{"formula": "ordered Ge0.2Si0.8", "sg": "R-3m", "case": "As on the Si site (AsSi) (site 1 of 4), 4.17% As-doped", "xc": "GFN1-xTB (tight binding)", "calculated widest band gap in the vicinity of the Fermi level [eV]": 0.527, "calculated energy gap between occupied and unoccupied states [eV]": 0.000, "experiment": "Ge0.2Si0.8 (alloy, amorphous): optical gap = 1.62 eV (film, hydrogenated (a-Si1-xGex:H), glow discharge)"}
{"formula": "LuNaSSe", "sg": "I41md", "case": "(110) surface, 11.9 Å film", "xc": "PBEsol", "remark": "doubtful: it includes the strain energy of another functional's geometry", "specific surface energy [J m-2]": 0.7}
{"formula": "ordered In0.4Ga0.6P(010)", "sg": "Cm", "case": "4.0 Å slab", "xc": "r2SCAN", "electron affinity [eV]": 3.6}
{"formula": "L21 Ru2FeSn", "xc": "PBEsol", "density of electronic states g(E) within roughly 0.2 eV on either side of the Fermi level [states/eV per atom]": 0.650, "Fermi-surface average of v_F [10⁵ m/s]": 3.407, "spin polarization near the Fermi level [%]": 60.07, "highest spin moment of any atom [Bohr magnetons]": 3.032, "experiment": "ordered moment = 3.16 μB (for Fe, 15 K, neutron powder diffraction)"}
{"formula": "WPt3(100)", "sg": "I4/mmm", "case": "9.8 Å slab", "xc": "PBE", "WF [eV]": 5.3}
{"formula": "InGa2P2Sb", "sg": "P3m1", "case": "neutral Sb vacancy (VSb), supercell size: 24 atoms", "xc": "TPSS", "density of electronic states g(E) within roughly 0.4 eV on either side of the Fermi level [states/eV per atom]": 0.214}
{"formula": "In2GaP2As", "sg": "Imm2", "case": "(100) surface, 8.3 Å film", "xc": "HSE06@PBE", "calculated energy band gap [eV]": 1.9}
{"formula": "germanium (Ge)", "sg": "P-3m1", "case": "neutral interstitial H atom (H_i), vs. pure elements, 36 atoms/cell", "xc": "SevenNet-l3i5 (machine-learned potential)", "formation enthalpy [eV]": 0.8}
{"formula": "β-indium monoselenide", "sg": "P6_3/mmc", "case": "two-dimensional crystal, 2L", "xc": "r²SCANh+D4", "calculated energy band gap [eV]": 2.0, "experiment": "bulk InSe (P63/mmc): band gap = 1.28 eV"}
{"formula": "ordered Sn0.5Si0.5C", "sg": "P3m1", "xc": "PBE+D3(BJ)", "remark": "doubtful: it includes the strain energy of another functional's geometry", "E_form [eV/atom]": 0.4}
{"formula": "HfTaNbC3", "sg": "P3m1", "case": "neutral Hf-on-Nb antisite, 24-atom cell", "xc": "r2SCAN", "density of electronic states g(E) within roughly 0.4 eV on either side of the Fermi level [states/eV per atom]": 0.262}
{"formula": "ordered Si0.625Ge0.375", "sg": "P-43m", "xc": "GFN1-xTB (tight binding)", "calculated energy band gap [eV]": 0.2}
{"formula": "MnNiCl4", "case": "two-dimensional crystal", "xc": "revPBE", "IP [eV]": 6.3}
{"formula": "beta-GaAlO3(100)", "case": "5.9 Å slab", "xc": "vdW-DF", "IP [eV]": 7.0}
{"formula": "ordered Ta0.5Nb0.5N", "sg": "P-6", "case": "O on the N site (ON), 1 out of 18", "xc": "PBEsol", "cell length a [Å]": 5.187, "lattice parameter c [Å]": 5.802, "average bond length at the dopant site (5 nearest neighbors) [Å]": 2.165, "change in cell volume per atom [%]": 0.115}
{"formula": "ordered Mg0.2Zn0.8Se", "sg": "Cm", "xc": "PBEsol", "cell length a [Å]": 6.951, "lattice parameter b [Å]": 4.022, "lattice parameter c [Å]": 16.62, "D_calc [g/cm^3]": 4.913, "average nearest-neighbor distance [Å]": 2.446, "avg. distance from Mg to its 4 NNs [Å]": 2.527}
{"formula": "HfSnS3Se", "case": "sheet", "xc": "HSE06", "calculated energy band gap [eV]": 0.8}
{"formula": "beta-InGaO3(100)", "case": "6.4 Å slab", "xc": "MACE-MPA-0 (machine-learned potential)", "specific surface energy [J m-2]": 0.4}
{"formula": "hexagonal Na3Bi", "sg": "P63/mmc", "case": "(0001) surface, 14.4 Å film", "xc": "PBE", "remark": "doubtful: it includes the strain energy of another functional's geometry", "specific surface energy [J m-2]": 0.2}
{"formula": "lead sulfite (PbSO3)", "sg": "P2_1/m", "case": "(010) face, 10.6 Å slab", "xc": "MACE-MPA-0 (machine-learned potential)", "specific surface energy [J m-2]": 0.2}
{"formula": "trirutile lithium hexafluorotitanate", "xc": "PET-MAD-S 1.6+D3(BJ) (machine-learned potential)", "atomic volume [Å3/atom]": 10, "experiment": "volume = 10.64 Å³/atom (diffraction)"}
{"formula": "ordered GaP0.5Sb0.5", "sg": "Pmc2_1", "xc": "PBE", "E_form [eV/atom]": -0.2}
{"formula": "aluminum antimonide (AlSb)", "sg": "F-43m", "case": "(110) face, 10.8 Å slab", "xc": "HSE06", "electron affinity [eV]": 4.2, "experiment": "electron affinity = 3.65 eV (single crystal, (110) face, photoelectric threshold minus gap)"}
{"formula": "La7Sc", "sg": "P-6m2", "xc": "vdW-DF-C09", "remark": "doubtful: it includes the strain energy of another functional's geometry", "mixing enthalpy (reference states: Sc and La, both in space group P63/mmc) [meV atom⁻¹]": 16.00}